Computed values

compound & symmetry & system & functional & remark & result & experiment \\
\hline
BaTaS3(10-10) & P6_3/mmc & t_film = 18.0 Å & DFT (PBE) & doubtful & electronic DOS in a window of about ±0.2 eV centered on the Fermi energy 0.275 states/eV per atom & - \\
Ti3CN2 & P-3m1 & - & DFT (PBEsol) & - & electronic DOS in a window of about ±0.2 eV centered on the Fermi energy 0.366 states/eV per atom; GH 205.3 GPa; VRH Young's modulus 497.5 GPa; single-crystal elastic constant C11 553.3 GPa; single-crystal elastic constant C12 146.0 GPa; single-crystal elastic constant C13 164.8 GPa & - \\
ordered Zr0.5Ti0.5Si & Pmc2_1 & - & PW91 & - & electronic DOS in a window of about ±0.2 eV centered on the Fermi energy 0.294 states/eV per atom & - \\
HfNb2(11-20) & P-3m1 & t_film = 9.4 Å & DFT (PBE) & - & electronic DOS in a window of about ±0.2 eV centered on the Fermi energy 1.396 states/eV per atom & - \\
LuNi2B2C(100) & I4/mmm & t_film = 6.9 Å & r2SCAN meta-GGA & - & electronic DOS in a window of about ±0.2 eV centered on the Fermi energy 0.467 states/eV per atom & - \\
HfZrC(100) & Pmn2_1 & t_film = 10.0 Å & r2SCAN meta-GGA & - & electronic DOS in a window of about ±0.2 eV centered on the Fermi energy 0.626 states/eV per atom & - \\
PdPtGeSi & Pmn2_1 & - & PW91 & - & electronic DOS in a window of about ±0.2 eV centered on the Fermi energy 0.255 states/eV per atom & - \\
CuZnS2 & Pmc21 & (010) surface, 19.5 Å film & PW91 & - & electronic DOS in a window of about ±0.2 eV centered on the Fermi energy 0.706 states/eV per atom & - \\
CsMn2P2 & I4/mmm & - & DFT (PBE) & - & electronic DOS in a window of about ±0.2 eV centered on the Fermi energy 0.649 states/eV per atom; spin polarization near EF -67.16 %; largest local spin magnetic moment μ_spin 1.845 Bohr magnetons & ordered moment 2.94 μB (for Mn, at 3.5 K, by neutron diffraction, on a powder) \\
delta-Ni2Al3(0001) & - & t_film = 9.8 Å & vdW-DF-C09 & - & electronic DOS in a window of about ±0.2 eV centered on the Fermi energy 0.243 states/eV per atom & - \\
L12 VPt3(111) & - & t_film = 4.5 Å & BLYP & - & electronic DOS in a window of about ±0.2 eV centered on the Fermi energy 1.052 states/eV per atom; spin polarization near EF 29.15 %; largest local spin magnetic moment μ_spin 0.638 Bohr magnetons & - \\
MnP-type PtGe & Pnma & - & SCAN & - & electronic DOS in a window of about ±0.2 eV centered on the Fermi energy 0.228 states/eV per atom & - \\